Computed values

* NbMo2B6 in R-3m: PBEsol volume 9 Å³ per atom
* palladium, -1% biaxial strain parallel to (001): PET-OMat-S (machine-learned potential) volume 15 Å³ per atom; vs experiment: unstrained Pd (Fm-3m): volume = 14.71 Å³/atom (diffraction)
* rock-salt yttrium monoselenide in Fm-3m: r2SCAN volume 24 Å³ per atom; vs experiment: volume = 23.19 Å³/atom (diffraction)
* Mg3P2 in P-3m1: PET-OMat-S (machine-learned potential) volume 20 Å³ per atom; vs experiment: Mg3P2 (Pn-3m): volume = 20.75 Å³/atom (diffraction)